crystal; space group; system; method; remark; result; lab value
LiFeSi3O8; P-1; (01-1) surface; r2SCAN+U; -; ionization potential 6.40 eV; -
CuAlP2S6; P2_1/c, No. 14; -; r2SCAN; -; "shear modulus 18 GPa; Young's modulus 46 GPa"; -
brownmillerite-type Sr2In2O5; -; -; G₀W₀@r2SCAN (with r2SCAN's spin-orbit coupling added); -; "computed least direct gap by G0W0 with spin-orbit coupling 2.87 eV; computed excess of the least direct gap over the band gap by G0W0 with spin-orbit coupling 0.00 eV"; -
Pm15SbSe8O48; P1, No. 1; -; HSE06; 4f levels left out; computed band gap 3.96 eV; -
Ho2Al3; Fdd2; (110) surface; r2SCAN; -; surface energy 1.31 J/m²; -
Pd5Al2Si; Pbam, No. 55; F interstitial defect; LDA; -; "binding energy of one added F atom 1.03 eV; volume that one added F atom takes up 13.9 Å³; change of the cell's net moment with one F atom added 0.00 μB"; -
LiBaPb11; C2/m, No. 12; -; r2SCAN+rVV10; -; "density 9.95 g/cm³; energy above competing phases 33 meV/atom; cohesive energy 3.09 eV/atom; states at Fermi level 0.33 per eV per atom"; -
PrSn3; Pm-3m, No. 221; (110) facet; r2SCAN; -; adsorption energy of whole H2O in r2SCAN -0.74 eV; -
W2O2(PO4)(P2O7); P2_1/c, No. 14; -; r2SCAN+U; -; net magnetic moment 0.00 μB per atom; -
orthorhombic perovskite LaYO3; -; -; r2SCAN; -; "density 6.00 g/cm³; energy above competing phases 16 meV/atom; cohesive energy 7.08 eV/atom"; -
LiLa8Hf15Ir16; P-4m2; -; PBEsol; -; formation energy -0.73 eV per atom; -
In31WTe16S32; Cm; (20-1) surface; r2SCAN+rVV10; -; surface energy 0.49 J/m²; -
Ti3GaN; Pm-3m, No. 221; (100) facet; r2SCAN; on the TiGa side of (100), with the saddle 0.33 eV below the gas; barrier to splitting gaseous H2O in r2SCAN 0.00 eV; -
Li2CaSiO4; I-42m, No. 121; -; HISS; -; "computed band gap by HISS 8.29 eV; computed excess of the least direct gap over the band gap by HISS 0.50 eV"; -
HfZrO4; P21/c; -; HSE06; -; computed band gap 5.39 eV; -
Zr2ZnAl3; R-3m, No. 166; -; r2SCAN; -; volume 17.3 Å³ per atom; -
Bi3Ga5O12; Ia-3d, No. 230; -; r2SCAN; -; computed band gap 3.65 eV; -
AgMgGaTe3; Cm, No. 8; (51-2) facet; r2SCAN+rVV10; -; surface energy 0.41 J/m²; -
GaO(CH4N2)(CH4PO3N2)(CH5PO3N2)2(OH)2; P1, No. 1; -; r2SCAN+rVV10; -; "shear modulus 14 GPa; Young's modulus 35 GPa"; -
CuHg2GaSe4; I-4, No. 82; without spin polarization; r2SCAN; -; formation energy -0.41 eV per atom; -
ZnZr6N3; P2_1/m, No. 11; (20-1) facet; r2SCAN; -; surface energy 1.57 J/m²; -
MoGa2; P6222; (11-20) surface; r2SCAN; -; work function 4.22 eV; -
Cd4ZnO5; R3m, No. 160; -; HSE06; -; "computed least direct gap 1.10 eV; computed band gap with spin-orbit coupling 1.09 eV; density 6.41 g/cm³; energy above competing phases 60 meV/atom"; Cd0.8Zn0.2O (alloy, Fm-3m): optical gap 2.52 eV (film, Optical gap)
Ni6GeSi; P4/mmm, No. 123; -; r2SCAN; -; bulk modulus 227 GPa; -